First-principles data

Task: estimate the DFT-LDA result for PdSi₂ (space group C2/m).
Answer: calculated band gap 0.00 eV

Q: What does r²SCAN give for Pb3Zn2Te5 (space group R-3m)?
A: The volume is 30.0 Å³ per atom.

Task: estimate the r²SCAN result for hexagonal CrSi₂ ([0001] axis strained by +1%, remaining dimensions unchanged) (remark: without LO-TO splitting).
Answer: highest zone-center phonon 481 cm⁻¹
In experiments on CrSi2 (P6222), the highest zone-centre phonon is 456 cm⁻¹ (the highest Raman-active mode, at 295 K, by Raman spectroscopy, on a single crystal).

Task: estimate the r²SCAN result for Ni₂Cu₂TeO₆ (space group C2/m).
Answer: density of states within about 0.4 eV of the Fermi level 0.224 states/eV per atom, spin polarisation near the Fermi level 23.29 % and largest spin moment on one atom 1.628 μB

Task: estimate the GGA-PBEsol result for FeMn₂Ca₃O₉ (space group P3m1).
Answer: density of states within about 0.4 eV of the Fermi level 0.282 states/eV per atom, spin polarisation near the Fermi level 12.69 % and largest spin moment on one atom 2.822 μB

Task: estimate the GGA-PBEsol result for RhTl₂F₆ (space group Fm3̄m) (-2% strain applied along the [110] axis).
Answer: magnetic moment 0.11 μB per atom

Q: What does GGA-PBEsol give for Zn3InAlSe6 (space group R3) (+3% biaxial strain in the (0001) plane)?
A: The calculated band gap is 1.12 eV.

Task: estimate the r²SCAN+D3(BJ) result for a 2D slab of CdI₂.
Answer: electron affinity 3.72 eV